We ran LDA on cubic CoFe (#221) and found that its atomic volume is 10.6 Å3/atom. Measurements on it find a volume of 11.66 Å³/atom (diffraction).

When orthorhombic Ba4Ti3O10 (#64) is calculated with LDA, the calculated VBM–CBM gap is 1.85 eV.

When trigonal Ti2Te3 (#163) (uniaxial [0001] strain of +1.6%) is calculated with PBEsol, the atomic volume is 23.9 Å3/atom.

When hexagonal In2GaAlS6 (#187) is calculated with PW91 (remark: doubtful: the gap is so narrow that the bands may be crossed or inverted), the calculated VBM–CBM gap is 0.13 eV.

When GaS (Fm-3m) is calculated with PBE+D3(BJ), the atomic volume is 17.6 Å3/atom. Experiment gives GaS (P63/mmc) a volume of 21.57 Å³/atom (diffraction).

We ran PBE on HfCrCN (P3m1) and found that its formation energy is -0.38 eV per atom.

When orthorhombic HfWV2O8 (#65) (without spin polarization) is calculated with HSE06, the calculated VBM–CBM gap is 0.00 eV.

When hexagonal AgBGe (#194) is calculated with BLYP (remark: doubtful: it relaxed to a cell whose proportions differ from the given one's by over 8%), the calculated VBM–CBM gap is 0.00 eV.

When rhombohedral MoSTe (#160) is calculated with GW (G₀W₀@PBEsol), the calculated VBM–CBM gap is 0.64 eV.

When rhombohedral Ga2TeSe (#160) is calculated with PET-OMAD-S+D3(BJ) (machine-learned potential) (remark: without LO-TO splitting), the highest phonon wavenumber at q = 0 (without LO–TO splitting) is 294 cm⁻¹.

When Nb4WSi (P4/mcc) is calculated with PBEsol, the atomic volume is 17.2 Å3/atom.

When tetragonal SrTi2ZrO6 (#123) is calculated with LDA (remark: doubtful: it includes the strain energy of another functional's geometry), the formation energy is -3.23 eV per atom.